Simulation summary

CdI2 (R-3m, #166) | r²SCAN+D3(BJ) | volume 36.1 Å³ per atom [measured: CdI2 (P3m1): volume = 35.47 Å³/atom (diffraction)]